DFT results

Within PBEsol+D3(BJ), Ca2Cs2Br5Cl (space group Amm2, #38) (remark: doubtful) is found to have an orientationally averaged effective hole mass (harmonic average) of 1.496 m0.

Within GAM, ZnHgBeTe3 (space group Imm2, #44) is found to have an electron effective mass m* of 0.06 m0.

Experiment gives unstrained SiO2 (rutile (stishovite), P42/mnm) a highest zone-centre phonon of 967 cm⁻¹ (Raman scattering). SiO2 (silica) (space group I-42d, #122) (ε_[110] = +2%, uniaxial) was studied in DFT-PBEsol (remark: without LO-TO splitting), where its ω_max(Γ) equals 1110 cm⁻¹.

Within r2SCAN+D3(BJ), Ta3Te2 (space group I4/mmm, #139) is found to have an electronic density of states near the Fermi level (within about 0.4 eV) of 0.510 states/eV per atom.

Within DFT (LDA), chalcopyrite zinc germanium arsenide (space group I-42d, #122) (+3.6% (001) biaxial strain) is found to have a strain energy Es of 17.46 meV per atom and an average in-plane normal stress (+ tensile, − compressive) of 3.328 GPa.

wurtzite-derived Zn2PN3 (ε_[100] = +2%, uniaxial) was studied in DFT (r2SCAN), where its strain energy Es equals 3.598 meV per atom and its σ_uniaxial (tensile > 0) equals 5.519 GPa.

Within DFT-PBEsol, PtLaSi (space group I4_1md, #109) (-0.5% (001) biaxial strain) is found to have a mean atomic volume of 21 Å³/atom.

Within DFT (r2SCAN), Cu8Ga (space group I4/mmm) (on the lattice of Pd8Ga) (remark: without LO-TO splitting) is found to have an ω_max(Γ) of 117 cm⁻¹.

Measurements on unstrained GaS (3-layer polytype, R-3m) find a = 3.605, c = 23.45 Å (powder X-ray diffraction). Measurements on unstrained GaS (hexagonal (lamellar), P63/mmc) find a density of 3.86 g/cm³. Within r2SCAN+D3(BJ), GaS (space group R-3m) (-1.5% uniaxial strain along [0001]) is found to have a lattice constant a of 3.590 Å, a c-axis lattice parameter of 22.83 Å, a theoretical density of 3.981 g/cc, a ⟨dNN⟩ of 2.328 Å, a shortest S–neighbor distance in the first coordination shell of 2.328 Å and a longest S–neighbour distance in the first coordination sphere of 2.328 Å.

In4PAsSb2 (space group R3m, #160) was studied in GAM, where its Hill shear modulus equals 21.80 GPa, its VRH Young's modulus equals 54.48 GPa, its c11 equals 67.02 GPa, its c12 equals 22.31 GPa, its c13 equals 17.61 GPa and its c33 equals 77.17 GPa.

AuK4RbP2 (space group R-3m, #166) was studied in MS1, where its ΔEf equals -0.4 eV per atom.

ZrHf4S9Te (space group P3m1, #156) was studied in rVV10, where its mean atomic volume equals 24 Å³/atom.

Ga2In2AlN5 (space group R-3m) (on the lattice of Sc2In2AlN5) was studied in hybrid DFT (HSE06), where its calculated direct band gap equals 1.949 eV.

Ga6InP7 (space group Imm2, #44) was studied in MS0 (remark: doubtful: it includes the strain energy of another functional's geometry), where its ΔEf equals -0.4 eV per atom.

Be6S5O (space group P31m, #157) was studied in PBEsol+D3(BJ), where its total (electronic + ionic) dielectric constant equals 8.

Within DFT-PBEsol, Mg2SrAs2 (space group I4/mmm, #139) is found to have a mean atomic volume of 24 Å³/atom.

marcasite-type iridium pernitride was studied in DFT (r2SCAN), where its mean atomic volume equals 9 Å³/atom.

Y2ZrP3 (space group I4/mmm) (+0.5% biaxial strain in the (001) plane) was studied in DFT-PBEsol (remark: without LO-TO splitting), where its ω_max(Γ) equals 339 cm⁻¹.

Within DFT (r2SCAN), In3Zn3Co3Zr2Hf (space group Imm2, #44) (+1% (001) biaxial strain) is found to have a lowest ω_opt(Γ) (< 0 if imaginary) of 43.85 cm⁻¹.

Within DFT-PBEsol, Cs2Se2O5 (space group P1) is found to have a Hill shear modulus of 3.40 GPa, a VRH Young's modulus of 9.02 GPa, an isotropic Poisson ratio (VRH) of 0.327, a longitudinal wave speed cL in a polycrystal of 1.913 km s⁻¹, a vt (polycrystal) of 0.970 km s⁻¹ and a Debye temperature ΘD from the average sound velocity of 109.7 K.

Within HSE06+D3, ZrSSe (space group P3m1, #156) is found to have a lattice constant a of 3.717 Å, a c-axis lattice parameter of 6.170 Å, a theoretical density of 4.549 g/cc, a ⟨dNN⟩ of 2.598 Å and a smallest separation between any zirconium atom and another atom of 2.554 Å.

Al7P2As4Sb (space group R3m, #160) was studied in vdW-DF-cx, where its electron effective mass m* equals 0.32 m0.

SnAlTe3 (space group P-31m, #162) was studied in rVV10 (remark: without LO-TO splitting), where its ω_max(Γ) equals 249 cm⁻¹.

V2TaN (space group C2/m, #12) was studied in DFT-PBEsol, where its ρ(300 K) equals 23 μΩ-cm.

Within DFT (r2SCAN), YRu2P2 (space group I4/mmm) is found to have a mean atomic volume of 16 Å³/atom.

Within hybrid DFT (HSE06), InAl3P2Sb2 (space group P-4m2) (on the lattice of InGa3P2Sb2) (remark: without LO-TO splitting) is found to have an ω_max(Γ) of 398 cm⁻¹.

ordered Hg0.25Cd0.75Se (space group P-43m, #215) was studied in r2SCAN-L, where its ΔEf equals -0.6 eV per atom.

Within PET-MAD-S 1.6 (machine-learned potential), Ag2Sr2SiGe (space group P4mm, #99) is found to have an incompressibility of 48 GPa.

Within hybrid DFT (HSE06), LaBa (space group P-3m1, #164) is found to have a mean atomic volume of 50 Å³/atom.

Ca2RbCl5 (space group Immm, #71) (at 3 gigapascals) was studied in DFT-PBEsol, where its total (electronic + ionic) dielectric constant equals 7.

Within PET-OMat-S (machine-learned potential), Y3ScCu4Si4 (space group C2/m) is found to have a Hill shear modulus of 61.46 GPa, a VRH Young's modulus of 151.3 GPa, a max. Γ phonon freq. (computed cell) of 342.4 cm⁻¹, an isotropic Poisson ratio (VRH) of 0.231, a longitudinal wave speed cL in a polycrystal of 5.792 km s⁻¹ and a vt (polycrystal) of 3.426 km s⁻¹.

Sn4InCo (space group P4/mmm, #123) was studied in PET-OMat-S (machine-learned potential) (remark: without LO-TO splitting), where its ω_max(Γ) equals 151 cm⁻¹.